Volume: theory against experiment

### BaZnGe (P63/mmc)
| source | value | notes |
|---|---|---|
| DFT-PBE | 28.18 Å³/atom | calculated |
| HSEsol | 26.93 Å³/atom | calculated |
| DFT (LDA) | 25.8 Å³/atom | calculated |
| DFT-HSE06 | 27.97 Å³/atom | calculated |
| DFT-PBEsol | 26.64 Å³/atom | calculated |
| experiment | 27.68 Å³/atom | diffraction |

### TlBaVO4 (Pnma)
| source | value | notes |
|---|---|---|
| PBE+U | 18.19 Å³/atom | calculated |
| DFT-r2SCAN | 17.45 Å³/atom | calculated |
| r²SCAN+rVV10 | 17.05 Å³/atom | calculated |
| experiment | 17.25 Å³/atom | diffraction |

### barite-type BaCrO4
| source | value | notes |
|---|---|---|
| DFT-PBE | 16.02 Å³/atom | calculated |
| DFT-HSE06 | 15.61 Å³/atom | calculated |
| BEEF-vdW | 16.53 Å³/atom | calculated |
| DFT-r2SCAN | 15.4 Å³/atom | calculated |
| DFT-PBEsol | 15 Å³/atom | calculated |
| experiment | 15.38 Å³/atom | diffraction |

### C4H7BrINS2 (Cc)
| source | value | notes |
|---|---|---|
| DFT-r2SCAN | 14.79 Å³/atom | calculated |
| PET-OMAD-S+D3(BJ) (machine-learned potential) | 12.95 Å³/atom | calculated |
| DFT-PBEsol | 14.42 Å³/atom | calculated |
| r²SCAN+rVV10 | 13.75 Å³/atom | calculated |
| DFT-HSE06 | 16.74 Å³/atom | calculated |
| experiment | 14.56 Å³/atom | 293 K, diffraction |

### ZrRuSi (P-62m)
| source | value | notes |
|---|---|---|
| DFT-PBEsol | 15.58 Å³/atom | calculated |
| PET-OMat-S (machine-learned potential) | 16.04 Å³/atom | calculated |
| DFT-PBE | 16.03 Å³/atom | calculated |
| DFT-HSE06 | 15.67 Å³/atom | calculated |
| DFT-r2SCAN | 15.87 Å³/atom | calculated |
| experiment | 15.78 Å³/atom | diffraction |

### orthorhombic NaClO4
| source | value | notes |
|---|---|---|
| PBE0 | 13.87 Å³/atom | calculated |
| DFT-r2SCAN | 13.19 Å³/atom | calculated |
| DFT-PBE | 14.26 Å³/atom | calculated |
| vdW-DF-cx | 13.93 Å³/atom | calculated |
| DFT-PBEsol | 13.48 Å³/atom | calculated |
| experiment | 13.58 Å³/atom | diffraction |

### AlB2-type TiB2 (P6/mmm)
| source | value | notes |
|---|---|---|
| PBE0 | 8.38 Å³/atom | calculated |
| PBEsol, at 300 K with vibrations, on the crystal relaxed again in that | 8.46 Å³/atom | calculated |
| DFT-r2SCAN | 8.511 Å³/atom | calculated |
| optPBE-vdW | 8.645 Å³/atom | calculated |
| DFT-PBE | 8.562 Å³/atom | calculated |
| experiment | 8.59 Å³/atom | diffraction |
| experiment | 8.55 Å³/atom | diffraction |

### C5HN7 (P21/c)
| source | value | notes |
|---|---|---|
| r²SCAN+rVV10 | 12.82 Å³/atom | calculated |
| experiment | 13.26 Å³/atom | 100 K, diffraction |

### C10H10FeN4O10 (P-1)
| source | value | notes |
|---|---|---|
| r²SCAN+rVV10 | 9.62 Å³/atom | calculated |
| LDA+U | 8.706 Å³/atom | calculated |
| rVV10 | 9.949 Å³/atom | calculated |
| experiment | 10.39 Å³/atom | 298 K, diffraction |

### SbCl3F2 (I4)
| source | value | notes |
|---|---|---|
| r²SCAN+D4 | 24.72 Å³/atom | calculated |
| r²SCAN+rVV10 | 24.01 Å³/atom | calculated |
| experiment | 24.89 Å³/atom | diffraction |

### Cs3Mo6O2(PO4)2(P2O7)4 (P-1)
| source | value | notes |
|---|---|---|
| r²SCAN+U | 14.94 Å³/atom | calculated |
| experiment | 14.70 Å³/atom | diffraction |

### CsH2PO4 (P21)
| source | value | notes |
|---|---|---|
| PET-OMat-S (machine-learned potential) | 15.59 Å³/atom | calculated |
| DFT-PBEsol | 14.43 Å³/atom | calculated |
| MACE-MPA-0 (machine-learned potential) | 15.63 Å³/atom | calculated |
| DFT-r2SCAN | 14.67 Å³/atom | calculated |
| DFT-PBE | 15.51 Å³/atom | calculated |
| experiment | 14.64 Å³/atom | diffraction |